When RuCo2 (Immm) is calculated with MACE-MPA-0 (machine-learned potential), the volume is 12.0 A^3/atom.

When La2AuCu (Pmn21) is calculated with PBEsol, the volume is 25.2 A^3/atom.

We ran SevenNet-0 (machine-learned potential) on NbW3Co3NiGe4 (Pm) and found that its volume is 13.9 A^3/atom.

We ran PET-OMat-S (machine-learned potential) on Ir2Ni (I4/mmm) and found that its volume is 13.4 A^3/atom.

When CoIn2Te4 (C2) is calculated with PBEsol, the volume is 31.3 A^3/atom.

We ran r2SCAN on Lu2Cu2SrPbSe6 (Amm2) and found that its volume is 23.7 A^3/atom.

We ran r2SCAN on ZrVS4 (Pc) and found that its volume is 19.1 A^3/atom.

When CsK2Br3 (I4/mmm) is calculated with r²SCAN+D4, the volume is 40.6 A^3/atom.

We ran r2SCAN on ScGaN2 (R-3m) and found that its volume is 10.4 A^3/atom.

We ran r²SCAN+rVV10 on Cu6Zn5Al (Cmmm) and found that its volume is 12.3 A^3/atom.

We ran r2SCAN on Ti5WZn2 (I4/mmm) and found that its volume is 16.0 A^3/atom.

We ran PBEsol on MnFeCo3NiPd2 (C2/m) and found that its volume is 11.9 A^3/atom.

We ran r2SCAN on HfNb2VC4 (I4/mmm) and found that its volume is 11.0 A^3/atom.

We ran r2SCAN on Sc4Ge2N (I4/mmm) and found that its volume is 18.3 A^3/atom.

We ran r2SCAN on KRb3AuBr2Cl (Pm) and found that its volume is 39.1 A^3/atom.

When TiNbCo2Al2 (Pm) is calculated with r2SCAN, the volume is 13.8 A^3/atom.

We ran PBEsol on Hf4IrAu (P4/mmm) and found that its volume is 19.1 A^3/atom.

We ran PBEsol on Be2Si2AsP3 (C2) and found that its volume is 17.1 A^3/atom.

When TeSe (P212121) is calculated with PBEsol (remark: doubtful: this method may have relaxed the cell to another structure than the given one), the volume is 28.5 A^3/atom.

We ran PBEsol on La5CoAu2 (Pbam) and found that its volume is 27.6 A^3/atom.

When BaSrLa2Al4O12 (I4/mmm) is calculated with PBEsol, the volume is 11.0 A^3/atom.

We ran r2SCAN on GdPd2Si2 (Fmmm) and found that its volume is 17.2 A^3/atom.

We ran r2SCAN on InGa4AlN3As3 (P3) and found that its volume is 17.2 A^3/atom.

We ran PET-OMat-S (machine-learned potential) on Fe3Ga (Cmcm) and found that its volume is 12.2 A^3/atom. Measurements on Fe3Ga (Pm-3m) find a volume of 12.67 Å³/atom (diffraction).